Simulation summary

When tetragonal CdMg₃₀O₃₂Zn in P4/mmm is calculated with r2SCANh, the computed energy gap is 5.7 eV.

When tetragonal CaLi₂O₄Si in I4̄2m is calculated with HSE06, the computed energy gap is 7.3 eV.

We ran evGW0 on monoclinic Ca₂Cl₂O₂ in C2/m and found that its computed energy gap is 7.0 eV.

When osarsite (AsOsS) in P2₁/c is calculated with HSE06, the computed energy gap is 1.9 eV. In the lab, it shows a band gap of 1.3 eV (powder, 300 K, optical).

We ran HSE06 on Pb3(BO3)2 in P-1 and found that its computed energy gap is 3.2 eV.

We ran r2SCAN on defect chalcopyrite CdIn₂Te₄ and found that its computed energy gap is 1.3 eV. As measured, it has a band gap of 1.27 eV (optical absorption).

When CdGa4Sb4S in R3m is calculated with rev-vdW-DF2, the computed energy gap is 0.0 eV.

When orthorhombic IIn in Cmcm is calculated with HSE06, the computed energy gap is 1.4 eV.

We ran r2SCAN+rVV10 on rhombohedral BiO₃Zn in R3 and found that its computed energy gap is 0.8 eV.

We ran optB86b-vdW on rhombohedral Bi₂Te₃ and found that its computed energy gap is 0.3 eV. In experiments on it, the band gap is 0.15 eV (tellurobismuthite).

When O₄SiZn₂-III is calculated with HSE06, the computed energy gap is 4.7 eV. Measurements on O4SiZn2 (willemite, R-3) find a band gap of 5.4 eV.

We ran HSEsol on CsYHgSe3 in Cmcm and found that its computed energy gap is 2.3 eV. In experiments on it, the band gap is 2.54 eV (orthorhombic, single crystal, (001) face, measured on (001) crystal face).